DFT results

Calculations on NaUF4 (P3, #143) with r2SCAN+U yield a volume of 13.8 Å3/atom.
Calculations on ordered W0.5Mo0.5GeAs (Cm, #8) with HSE06 yield a volume of 16.6 Å3/atom.
With r2SCAN, we obtain for Li4Cu2TaVS8 (P-4m2) a volume of 24.4 Å3/atom.
Calculations on LiBe2GaO4 (I-42m, #121) with r2SCAN yield a volume of 8.5 Å3/atom.
With r2SCAN, we obtain for MgZn2-type ThTc2 (spin polarization neglected) a volume of 19.3 Å3/atom.
With r2SCAN, we obtain for KF (P63/mmc) a volume of 18.8 Å3/atom. In the lab, KF (Fm-3m) shows a volume of 19.11 Å³/atom (diffraction).
With r2SCAN, we obtain for Sc2Mg4N (P-3m1, #164) a volume of 19.9 Å3/atom.
Calculations on VCoAlB6 (Pbam, #55) with r2SCAN yield a volume of 8.1 Å3/atom.
Calculations on post-titanite CaGe2O5 with r2SCAN yield a volume of 10.8 Å3/atom. As measured, CaGe2O5 (P1) has a volume of 11.28 Å³/atom (diffraction).
With r2SCAN+rVV10, we obtain for SrBeSi (P6_3/mmc, #194) a volume of 21.5 Å3/atom.
With r2SCAN, we obtain for spinel ZnGa2O4 (Fd-3m, #227) a volume of 10.3 Å3/atom.
Calculations on Re4AsS8Br2 (P-1) with r2SCAN+rVV10 yield a volume of 22.1 Å3/atom.